PBE predicts that Ga₄B₃P₇ [Cm] has a volume of 16.5 Å³ per atom. PBEsol predicts that HfTi₄C₂N₃ [R3m] (under biaxial strain of -1% in the (0001) plane) has a volume of 9.9 Å³ per atom. MACE-MPA-0 (machine-learned potential) predicts that ScIn₂GaO₆ [R3] (under biaxial strain of +0.75% in the (0001) plane) has a volume of 12.2 Å³ per atom. MACE-MPA-0 (machine-learned potential) gives Y2Ga3N5 [R-3m] a volume of 11.7 Å³ per atom. MACE-MPA-0 (machine-learned potential) predicts that Sr₂TiHfO₆ [Amm2] has a volume of 13.4 Å³ per atom. SevenNet-0 (machine-learned potential) predicts that GeSi₂N₄ [Imma] (under biaxial strain of +0.8% in the (001) plane) has a volume of 9.1 Å³ per atom. MACE-MPA-0 (machine-learned potential) predicts that Al6O [R-3m] has a volume of 21.7 Å³ per atom. r²SCAN+D3(BJ) gives SC16 gallium arsenide [Pa-3] (under biaxial strain of -3% in the (111) plane) a volume of 19.9 Å³ per atom. As measured, unstrained GaAs (F-43m) has a volume of 22.59 Å³/atom (diffraction). PBE predicts that WC (tungsten carbide) [P6₃mc] has a volume of 12.7 Å³ per atom. In the lab, WC (P-6m2) shows a volume of 10.32 Å³/atom (diffraction). PBEsol predicts that RuO₂ (ruthenium(IV) oxide) [P4₂/mnm] has a volume of 10.3 Å³ per atom. In experiments on RuO2 (P42/mnm), the volume is 10.46 Å³/atom (diffraction). PBEsol predicts that GaAl₂P₃ [I-4m2] has a volume of 20.3 Å³ per atom. vdW-DF-cx gives rutile germania (under 3 GPa pressure) a volume of 9.6 Å³ per atom. Measurements on GeO2 (P42/mnm) at ambient pressure find a volume of 9.20 Å³/atom (diffraction).